Computed values

| Crystal | Space group | System | Method | Remark | Result | experiment |
|---|---|---|---|---|---|---|
| GeSi2 | P3m1 | Al substituting for Si (next to 4 Si), 1 in 16 | PBEsol | - | substitution energy 0.85 eV | - |
| PtSeTe | P3m1 | Bi substitutional on Te (BiTe), substitution level 1/9 | PBE | - | substitution energy 0.21 eV | - |
| Hg4GaVO8 | F222 | neutral Hg vacancy (site 1 of 2), 28-atom cell | PBEsol | - | M_tot per cell 0.026 μ_B; highest spin magnetic moment among all atomic sites 0.099 μ_B | - |
| HfTa2C3 | P-3m1 | - | SevenNet-0 (machine-learned potential) | without LO-TO splitting | highest optical phonon frequency at Γ 591 cm^-1 | - |
| Zn2SiGeN4 | Pc | - | SCAN | - | electron effective mass 0.26 m0 | - |
| BaSr2Hf3O9 | P4/mmm | neutral Ba-on-Sr antisite (BaSr), pure-element reservoirs, 30-atom supercell | PBEsol | - | formation energy -0.05 eV | - |
| MgFeClI2Br | - | two-dimensional crystal | r²SCAN | - | cell length a 3.887 angstrom; cell length b 6.786 angstrom; mean distance to the closest neighbouring atom 2.654 angstrom; geometric thickness (center to center of the outermost atoms) 3.477 angstrom; mean separation ⟨d⟩ between bromine and its 3 closest neighbors 2.676 angstrom; mean separation ⟨d⟩ between iodine and its 3 closest neighbors 2.847 angstrom | - |
| V3Al | Pm-3n | Ga substituting for Al, 12.5% Ga | PBEsol | doubtful | N(E) within ~0.4 eV of EF 1.464 states/eV per atom; spin polarization P close to the Fermi level -4.76 %; M_tot per cell 5.725 μ_B | - |
| cubic diamond (carbon) | - | (111) face, 8.2-Å-thick slab passivated with hydrogen | PBEsol | - | theoretical energy band gap 2.85 eV | bulk C (diamond, Fd-3m): band gap = 5.5 eV |
| Pd4Se | P-42_1c | - | PBE | - | N(E) within ~0.2 eV of EF 0.458 states/eV per atom | - |
| B2 CoFe | Pm-3m | - | LDA | - | N(E) within ~0.2 eV of EF 0.767 states/eV per atom; spin polarization P close to the Fermi level -64.63 %; highest spin magnetic moment among all atomic sites 2.684 μ_B | ordered moment = 2.9 μB (for Fe, ordered alloy, neutron diffraction and magnetometer) |
| NiRu(110) surface | P4/mmm | 9.0 Å thick film | PBEsol | - | N(E) within ~0.2 eV of EF 1.532 states/eV per atom | - |
| YMnSi(100) surface | P4/nmm | 5.8 Å thick film | PBEsol | - | N(E) within ~0.2 eV of EF 0.924 states/eV per atom; spin polarization P close to the Fermi level 15.26 %; highest spin magnetic moment among all atomic sites 2.232 μ_B | - |
| tungsten digermanide(001) surface | I4/mmm | 16.4 Å thick film | r²SCAN+rVV10 | - | WF 4.65 eV | - |
| Sc2AlN3 | I4/mmm | - | PBE | - | volume per atom 10.6 Å³/atom | - |
| In2AsBi | P4mm | two-dimensional crystal, 1 monolayer | r²SCAN | doubtful | WF 4.25 eV | - |
| CuGaTe2 | R-3m | (11-20) surface, 6.1 Å film | r²SCAN | - | N(E) within ~0.2 eV of EF 0.671 states/eV per atom | - |
| TiHfCN(11-20) surface | R3m | 4.7 Å thick film | PBEsol | - | mean distance to the closest neighbouring atom 2.091 angstrom; height difference between the highest and lowest nuclei in the film 3.222 angstrom; shortest interatomic contact 2.063 angstrom | - |
| rock-salt zirconium nitride(001) surface | Fm-3m | 13.7 Å thick film | PET-MAD-S 1.6 (machine-learned potential) | - | E_surf 1.41 J/m2 | - |
| Co3Au(111) surface | Pm-3m | 8.4 Å thick film | PBE | - | WF 5.07 eV | - |
| LaY(11-20) surface | P-6m2 | 10.7 Å thick film | LDA | - | N(E) within ~0.2 eV of EF 1.609 states/eV per atom | - |
| K2Ga3 | I4/mmm | - | LDA | - | ΔHf -0.19 eV/atom | - |
| LaZnPO | P4/nmm | neutral vacancy on the O sublattice (VO), 32-atom supercell, -2.4% in-plane biaxial strain, (001)-oriented in the ordered crystal's frame, pure-element reservoirs | PBE | doubtful | formation energy 5.82 eV | - |
| Ba2ZrRuO6 | P4/mmm | - | LDA | doubtful: it includes the strain energy of another functional's geometry | ΔHf -2.93 eV/atom | - |
| Ga6P3Sb2As | Pm | - | PBEsol | - | bulk modulus K 68 GPa | - |
| NiSi | Pmmn | Zn substituting for Ni, 1 in 16 | r²SCAN | - | N(E) within ~0.4 eV of EF 0.311 states/eV per atom | - |
| Sr2ZrRuO6 | P4/mmm | - | WC | doubtful: it includes the strain energy of another functional's geometry | ΔHf -2.74 eV/atom | - |
| Ti2Ag(110) surface | I4/mmm | 10.4 Å thick film | PBE | - | mean distance to the closest neighbouring atom 2.781 angstrom; height difference between the highest and lowest nuclei in the film 8.240 angstrom; shortest interatomic contact 2.716 angstrom | - |
| Pt2GeSi | - | (100)-cut slab, ~7 Å thick, indexed on the ordered crystal's axes, outermost Ge replaced by Ta | PBEsol | - | N(E) within ~0.2 eV of EF 0.432 states/eV per atom | - |
| Pb5SSe4 | I4/mmm | (110) surface, 6.1 Å film | PBEsol | - | ionization potential 4.40 eV | - |
| diplatinum silicide | I4/mmm | Sb substitutional on Si (SbSi), substitution level 1/8 | PBEsol | - | cell length a 3.931 angstrom; c lattice constant 6.143 angstrom; average distance from the dopant site to its 8 nearest neighbors 2.627 angstrom; per-atom volume change ΔV/V0 3.416 % | - |
| NaLuS2 | R-3m | As substituting for S, 1 in 14 | PBEsol | - | substitution energy 3.43 eV | - |